DFT results

Q: What does SevenNet-0 (machine-learned potential) give for a neutral vacancy on the Ta sublattice (site 2 of 3) in TiTa₃Al₂C₂ in P3m1 (supercell size: 32 atoms, reference: pure elements)?
A: The defect formation enthalpy ΔH_f is 3.5 eV.

Q: What does optB88-vdW give for the AuGaTe₂(112̄0) surface in P3m1 (4.4 Å thick layer)?
A: The ionization potential is 5.4 eV.

Task: estimate the PBE result for Al₆P₅Sb in Pmm2.
Answer: a-axis lattice constant 3.974 angstrom, unit cell dimension b 11.96 angstrom, c 5.604 angstrom, mass per unit volume 2.735 g/cc, average nearest-neighbour interatomic distance 2.407 angstrom and average bond length from Sb to its 4 closest atoms 2.620 angstrom

Task: estimate the GFN1-xTB (tight binding) result for SnGeSi10 in Cm.
Answer: compression modulus 81 GPa

Task: estimate the PBE result for a neutral vacancy on the Fe sublattice in cubic VFeSb (24-atom host supercell).
Answer: M_tot per cell 2.006 μB and maximum spin magnetic moment on a single atom 0.794 μB

Task: estimate the PET-OMAD-S (machine-learned potential) result for KSn₃P₃ in Pnma.
Answer: V/N 26 Å^3/atom

Task: estimate the r2SCAN+D3(BJ) result for a 2D sheet of WAsBr in P6₃mc (1 ML).
Answer: cleavage energy E_cl 0.6 J/m²

Q: What does PBEsol give for Mg₃ZnO₄ in Pm3̄m (remark: doubtful: it includes the strain energy of another functional's geometry)?
A: The mixing energy relative to ZnO and MgO in the Fm3̄m structure is -7.375 meV/atom.

Task: estimate the rev-vdW-DF2 result for a film with its surfaces parallel to the (010) planes of PdAuSn₈ (thickness t ≈ 12 Å (ordered-cell indices), Bi substitution at the outermost Sn sites) (remark: doubtful).
Answer: electronic density of states near the Fermi level (within about 0.2 eV) 0.590 states/eV per atom

Task: estimate the PBE result for PtNiGeSi in P2₁/m.
Answer: electronic density of states near the Fermi level (within about 0.2 eV) 0.344 states/eV per atom

Task: estimate the LDA result for Bi₂Sb₄Se₆Te₃ in C2/m.
Answer: formation energy per atom -0.2 eV per atom

Task: estimate the revPBE result for rock-salt titanium mononitride.
Answer: electronic density of states near the Fermi level (within about 0.4 eV) 0.395 states/eV per atom

Task: estimate the PBE result for CaF2-type platinum dialuminide.
Answer: formation energy per atom -0.9 eV per atom
Experimentally, it has a formation enthalpy of -252 kJ/mol (quoted from the de Boer and Pretorius compilations).

Q: What does PBE give for cubic aluminium arsenide?
A: The ω_max(Γ) of the simulation cell is 376.6 1/cm.

Q: What does r²SCAN give for Y substituting for Zr in HfZrO4 in Pc (1 in 4) (remark: doubtful: it includes the strain energy of another functional's geometry)?
A: The substitution energy is 2.7 eV.

Task: estimate the PET-OMat-S (machine-learned potential) result for the MnFe₂Ni₃(001) surface in P2/m (6.1 Å thick layer).
Answer: surface energy 2.1 J/m²

Q: What does PET-MAD-S 1.6 (machine-learned potential) give for an Ir-for-Pt substitution in geversite (platinum diantimonide) (1 of 8 replaced)?
A: The substitution energy is 0.2 eV.

Q: What does PBE give for neutral antisite In on the Al sublattice in InAlP₂ in P4̄m2 (supercell size: 32 atoms, reference: pure elements) (remark: doubtful: it includes the strain energy of another functional's geometry)?
A: The defect formation enthalpy ΔH_f is 0.9 eV.

Q: What does RPBE give for the CSi₂(100) surface in Imm2 (9.7 Å thick layer)?
A: The computed lowest direct bandgap is 0.735 eV.

Task: estimate the HSE03 result for the Rb₂KScH₆(110) surface in Fm3̄m (13.0 Å thick layer).
Answer: conduction band minimum below the vacuum level 1.5 eV

Q: What does PBEsol give for IrMoO5 in Amm2?
A: The formation energy per atom is -1.4 eV per atom.

Q: What does PBE0@PBE give for a 2D sheet of In₆Te₃Se₂S (remark: doubtful)?
A: The ionization potential is 6.3 eV.

Q: What does r2SCAN+D3(BJ)-ATM give for In₈TeSeS₆ in Cm (remark: doubtful: it includes the strain energy of another functional's geometry)?
A: The mixing energy relative to In₄SeS₃ and In₄TeS₃ in the Pm structure is 2.246 meV/atom.

Task: estimate the LDA result for LiBiTi₂O₆ in R3.
Answer: computed VBM–CBM gap 2.5 eV